First-principles data

crystal & space group & theory & result & experiment \\
\hline
TeSe2 & C2/m & r²SCAN+D4 & atomic volume 28.6 Å³/atom & - \\
tetragonal MnBe3 & No. 123 & r²SCAN & density ρ 3.93 g/cm³; E_hull (compound itself excluded from the hull) 72 meV/atom; cohesive energy Ec 3.77 eV per atom; N(EF) 0.33 per eV per atom & - \\
cubic Laves phase LuCo2 & - & PBE & magnetization M 0.65 μ_B/atom & - \\
cubic calcium fluoride & No. 225 & r²SCAN & atomic volume 13.4 Å³/atom & volume = 13.59 Å³/atom (298 K, diffraction) \\
AlB2-type ThAl2 & - & r²SCAN & density ρ 6.76 g/cm³; cohesive energy Ec 4.88 eV per atom; N(EF) 0.14 per eV per atom & density = 6.822 g/cm³ (X-ray density) \\
cubic TlBa2TaO6 & No. 225 & HSE06 & calculated band-gap energy 3.95 eV & - \\
LuCuZn3Te5 & P3m1 & r²SCAN & magnetization M 0.00 μ_B/atom & - \\
orthorhombic BaZn2Bi2 & No. 62 & r²SCAN & density ρ 7.63 g/cm³; E_hull (compound itself excluded from the hull) 5 meV/atom; cohesive energy Ec 2.40 eV per atom; N(EF) 0.023 per eV per atom & - \\